Compound & Symmetry & Case & Method & Remark & Result & experiment \\
\hline
Ta$_{3}$NbRu$_{4}$ & I4/mmm & - & PBEsol & - & V/N 15.5 Å³ per atom & - \\
La$_{2}$PtSe & P6$_{3}$/mmc & neutral vacant selenium site, 32-atom supercell, elemental reference states & MACE-MPA-0 (machine-learned potential) & - & E$_{f}$ 3.99 eV & - \\
MnP-type platinum silicide & - & silver dopant on a silicon site, substituted fraction x = 1/16 & r2SCAN & - & ΔE$_{sub}$ 0.50 eV & - \\
Co$_{3}$Zn & P4/mmm & (110) slab, 7.1 Å thin film & HSE06 & doubtful: it includes the strain energy of another functional's geometry & surface energy per unit area 1.44 J/m2 & - \\
MgCdSc$_{3}$Ag & I4/mmm & - & OFR2 & - & V/N 21.0 Å³ per atom & - \\
ScPdGa & P$\bar{6}$2m & (10$\bar{1}$0) slab, 18.9 Å thin film & PET-OMat-S (machine-learned potential) & - & surface energy per unit area 1.49 J/m2 & - \\
La4Po3Te & Pm-3m & - & LAK & - & computed E$_{gap}$ 0.00 eV & - \\
Mg$_{2}$Cd$_{2}$SeTe$_{3}$ & Pmm2 & - & r2SCAN & - & lattice constant a 4.532 Å; unit cell dimension b 9.071 Å; c-axis lattice parameter 6.341 Å & - \\
Ti$_{3}$CrAl$_{2}$C$_{2}$ & P3m1 & neutral vacant titanium site (site 1 of 3), 32-atom supercell, elemental reference states & PET-OMat-S (machine-learned potential) & - & E$_{f}$ 4.37 eV & - \\
ZrTaRu & I4mm & - & r2SCAN & - & D(E) averaged from about 0.2 eV below to about 0.2 eV above E$_{F}$ 0.365 states/eV per atom; mean Fermi speed 6.017 10⁵ m/s & - \\
InGa3BP5 & R3m & (11-20) surface, 7.6 Å film & HSE06 & - & E$_{vac}$ − E$_{CBM}$ 3.98 eV & - \\
Mg$_{2}$AgInS$_{4}$ & Cm & (010) slab, 6.1 Å thin film & r2SCAN+D4 & - & VBM depth below vacuum 5.46 eV & - \\
SrCuBi & P$\bar{6}$m2 & (11$\bar{2}$0) slab, 18.2 Å thin film & PBEsol & - & D(E) averaged from about 0.2 eV below to about 0.2 eV above E$_{F}$ 0.249 states/eV per atom & - \\
YScInN3 & P4/nmm & neutral Y vacancy, 48-atom cell, from the pure elements & r2SCAN+D3(BJ)-ATM & - & E$_{f}$ 9.72 eV & - \\
MoN & P63/mmc & Na substituting for Mo (site 1 of 2), 25% Na & r2SCAN & - & D(E) averaged from about 0.4 eV below to about 0.4 eV above E$_{F}$ 0.178 states/eV per atom & - \\
AgTlI2 & I4/mcm & - & PBEsol & - & V/N 31.9 Å³ per atom & volume = 33.30 Å³/atom (diffraction) \\